{"formula": "NiAl7", "sg": "Fm-3m", "case": "substitutional Sn impurity at the Al site (next to 12 Al), 1/28 substitution", "xc": "r2SCAN", "ΔE_sub [eV]": 1.46}
{"formula": "Sr3Ti2O6", "sg": "I4/mmm", "xc": "BLYP", "formation energy from the elements [eV atom⁻¹]": -3.05}
{"formula": "Ba2GaSe", "sg": "Cmcm", "case": "(001) surface, 4.5 Å film", "xc": "HSE06", "remark": "doubtful: this k-mesh is coarse for a metal", "ionization energy [eV]": 2.14}
{"formula": "HfZrTi3N5", "sg": "I4mm", "xc": "PBEsol", "bulk elastic modulus [GPa]": 280}
{"formula": "Y6Al2O", "sg": "Fm-3m", "case": "(111) surface, 10.9 Å film", "xc": "HISS", "remark": "doubtful: it includes the strain energy of another functional's geometry", "surface formation energy [J m⁻²]": 1.08}
{"formula": "Tl2PdHgCl6", "sg": "C2/m", "xc": "PBEsol", "Debye temperature from elastic constants [K]": 112.3}
{"formula": "CoPt2Ni3(10-10) surface", "sg": "P-3m1", "case": "slab thickness = 6.8 Å", "xc": "EAM (force field)", "surface formation energy [J m⁻²]": 2.37}
{"formula": "NiCu2Al2(010) surface", "sg": "Cm", "case": "slab thickness = 3.5 Å", "xc": "r2SCAN+rVV10", "vacuum work function [eV]": 4.31}
{"formula": "Fe8CoRhPt2", "sg": "C2/m", "xc": "SevenNet-l3i5 (machine-learned potential)", "bulk elastic modulus [GPa]": 207}
{"formula": "KCdAs(100) surface", "sg": "P4/nmm", "case": "slab thickness = 11.3 Å", "xc": "HSE06", "surface formation energy [J m⁻²]": 0.43}
{"formula": "MnRhAs", "sg": "P63mc", "xc": "PET-OMat-S (machine-learned potential)", "bulk elastic modulus [GPa]": 119, "experimental value": "MnRhAs (P-62m): bulk modulus = 117.2 GPa (high-pressure X-ray diffraction)"}
{"formula": "Sr4Cd2BiSb3", "sg": "Cm", "xc": "HSE06", "computed band gap [eV]": 1.01}
{"formula": "GaAl2PSb2(100) surface", "sg": "Imm2", "case": "slab thickness = 6.3 Å", "xc": "vdW-DF2", "ionization energy [eV]": 5.18}
{"formula": "NaBH3", "sg": "P-1", "case": "neutral H vacancy (site 3 of 3), 60-atom cell", "xc": "HSE06", "computed maximum bandgap in the neighbourhood of the Fermi energy [eV]": 2.469, "computed E_LUMO − E_HOMO [eV]": 2.469, "net spin magnetic moment per cell [μB]": 1, "maximum spin magnetic moment on a single atom [μB]": 0.111}
{"formula": "Sb2ScAlO6", "sg": "R3m", "xc": "SevenNet-l3i5+D3(BJ) (machine-learned potential)", "single-crystal elastic constant C44 [GPa]": 23.85, "highest Γ-point phonon frequency of the simulation cell [cm^-1]": 752.5, "mixing enthalpy with respect to R3m SbAlO3 and R3m SbScO3 [meV per atom]": 7.670, "Hill-averaged Poisson ratio": 0.316, "longitudinal sound velocity v_l (polycrystalline) [km s⁻¹]": 5.275, "speed of sound (shear waves, polycrystal) [km s⁻¹]": 2.736}
{"formula": "WCo2Pt", "sg": "P4/mmm", "xc": "BEEF-vdW", "computed band gap [eV]": 0.00}
{"formula": "epsilon-TiO", "case": "substitutional Lu impurity at the Ti site (3-fold site), 1/18 substitution", "xc": "HSE06", "ΔE_sub [eV]": 0.60}
{"formula": "BaRhO6I", "sg": "P312", "case": "neutral H in an interstitial position, pure-element reservoirs, 27-atom supercell", "xc": "PET-OMat-S (machine-learned potential)", "defect formation enthalpy ΔH_f [eV]": -0.19}
{"formula": "A15 Mo3Al", "sg": "Pm-3n", "case": "Cr substituting for Mo, 1 in 24", "xc": "r2SCAN", "ΔE_sub [eV]": 0.76}
{"formula": "RbO3", "sg": "P21/c", "case": "(001) surface, 3.7 Å film", "xc": "EV93", "CBM depth below vacuum [eV]": 3.34}
{"formula": "Mg3RhZn8", "sg": "R3m", "case": "Sn substituting for Zn (site 3 of 4), 12.5% Sn", "xc": "LAK", "remark": "doubtful", "mean density of states in a window of roughly ±0.4 eV centred on E_F [states/eV per atom]": 0.278}
{"formula": "CaPt2In", "sg": "P63/mmc", "case": "substitutional Zr impurity at the Ca site, 1/8 substitution", "xc": "r2SCAN", "a-axis length [Å]": 4.548, "c [Å]": 8.998, "mean distance between the dopant and its 8 nearest neighbours [Å]": 2.894, "atomic volume change ΔΩ/Ω_0 [%]": -0.803}
{"formula": "ZrTiSn2Se8", "sg": "P2", "xc": "MS1", "remark": "doubtful: it includes the strain energy of another functional's geometry", "mixing enthalpy with respect to P2/m ZrSn3Se8 and P2/m ZrTi3Se8 [meV per atom]": 14.06}
{"formula": "Nb2IrPdSi2", "sg": "Pmc21", "xc": "r2SCAN+D3(BJ)-ATM", "mean density of states in a window of roughly ±0.4 eV centred on E_F [states/eV per atom]": 0.461}
{"formula": "CaCoGa4(001) surface", "sg": "Pmma", "case": "slab thickness = 6.8 Å", "xc": "SevenNet-l3i5 (machine-learned potential)", "surface formation energy [J m⁻²]": 0.51}
{"formula": "Be4SeO7", "sg": "R3", "xc": "PBEsol", "static dielectric constant": 14.1}
{"formula": "Rh2Pt", "sg": "I4/mmm", "xc": "HSEsol", "mean density of states in a window of roughly ±0.4 eV centred on E_F [states/eV per atom]": 1.045}
{"formula": "K2LiRhH6", "sg": "Fm-3m", "xc": "r2SCAN", "electron band mass [m_e]": 0.62}
{"formula": "BaAu2GaSi", "sg": "Cmme", "case": "Ni substituting for Au (4-fold site), 1 in 12", "xc": "r2SCAN+rVV10", "mean density of states in a window of roughly ±0.4 eV centred on E_F [states/eV per atom]": 0.483}
{"formula": "CaPt7Bi2P2", "sg": "I4/mmm", "xc": "HSE06", "mean density of states in a window of roughly ±0.4 eV centred on E_F [states/eV per atom]": 0.289}
{"formula": "FrGaP", "sg": "Immm", "xc": "r2SCAN+D4+SOC", "mean density of states in a window of roughly ±0.4 eV centred on E_F [states/eV per atom]": 0.200}
{"formula": "Sr2ZrPbO6", "sg": "P21/c", "case": "substitutional Ta impurity at the Zr site, 1/4 substitution", "xc": "PBEsol", "remark": "doubtful: the cell isn't fully relaxed", "ΔE_sub [eV]": 0.99}